DFT results

## ZrTiO4 [Pca21]
HSE06 results
enthalpy of formation: -3.4 eV atom⁻¹
lab value: ZrTiO4 (orthorhombic alpha-PbO2 type, disordered, Pbcn): formation enthalpy -3.481 eV/atom (powder, 298 K, oxide-melt solution calorimetry with tabulated oxide enthalpies)

## Cr16O23 [P2]
r2SCAN+U results
enthalpy of formation: -2.3 eV atom⁻¹

## hexagonal In2S3 [P63mc, no. 186]
r2SCAN+rVV10 results
enthalpy of formation: -0.7 eV atom⁻¹
lab value: In2S3 (I41/amd): formation enthalpy -355.8 kJ/mol (298 K)

## rhombohedral Ba4PbBi3O12 [R-3, no. 148]
r2SCAN results
enthalpy of formation: -2.0 eV atom⁻¹

## GaSn2Ge2 [I41/amd]
r2SCAN+rVV10 results
enthalpy of formation: 0.1 eV atom⁻¹

## orthorhombic Sc2WC3 [Immm, no. 71]
r2SCAN results
enthalpy of formation: -0.5 eV atom⁻¹

## orthorhombic CsZnGaAs2 [Pnma, no. 62]
HSE06+D3 results
enthalpy of formation: -0.5 eV atom⁻¹

## tetragonal V4W5O25 [I-4, no. 82]
r2SCAN+U results
enthalpy of formation: -2.1 eV atom⁻¹

## cubic K2Ge2O3 [I213, no. 199]
r2SCAN+rVV10 results
enthalpy of formation: -1.6 eV atom⁻¹

## trigonal AlSi4P [P3m1, no. 156]
r2SCAN+rVV10 results
enthalpy of formation: -0.2 eV atom⁻¹

## tetragonal Mg13GaO12 [P4/nmm, no. 129], no spin
r2SCAN results
enthalpy of formation: -2.7 eV atom⁻¹

## monoclinic Y8P3S4 [C2/m, no. 12]
r2SCAN results
enthalpy of formation: -2.0 eV atom⁻¹

## rhombohedral Li2Sc2MgTi2B12 [R3m, no. 160]
r2SCAN results
enthalpy of formation: -0.7 eV atom⁻¹

## rhombohedral Lu3InO6 [R-3, no. 148]
r2SCAN results
enthalpy of formation: -3.3 eV atom⁻¹

## Li3GeSb3Te7 [R3]
r2SCAN results
enthalpy of formation: -0.4 eV atom⁻¹

## TaRu3C [Pm-3m]
revTPSS results
enthalpy of formation: -0.1 eV atom⁻¹

## rhombohedral In3O3N [R-3m, no. 166]
r2SCAN results
enthalpy of formation: -1.3 eV atom⁻¹

## rhombohedral NaGaAlSnAs3 [R3m, no. 160]
r2SCAN results
enthalpy of formation: -0.5 eV atom⁻¹

## LiTiRu2 [Fm-3m]
r2SCAN results
enthalpy of formation: -0.2 eV atom⁻¹

## perovskite-type RbNbO3 [Amm2, no. 38]
r2SCAN results
enthalpy of formation: -2.7 eV atom⁻¹

## orthorhombic Zn2TiSnN4 [Pmn21, no. 31]
r2SCAN+rVV10 results
enthalpy of formation: -0.6 eV atom⁻¹

## tetragonal AlSbO4 [P-421m, no. 113]
HSE06 results
enthalpy of formation: -2.1 eV atom⁻¹

## rock-salt LuTe [Fm-3m]
PBEsol results
enthalpy of formation: -1.1 eV atom⁻¹

## monoclinic Ca2Ga2TeO8 [C2/m, no. 12]
r2SCAN results
enthalpy of formation: -2.2 eV atom⁻¹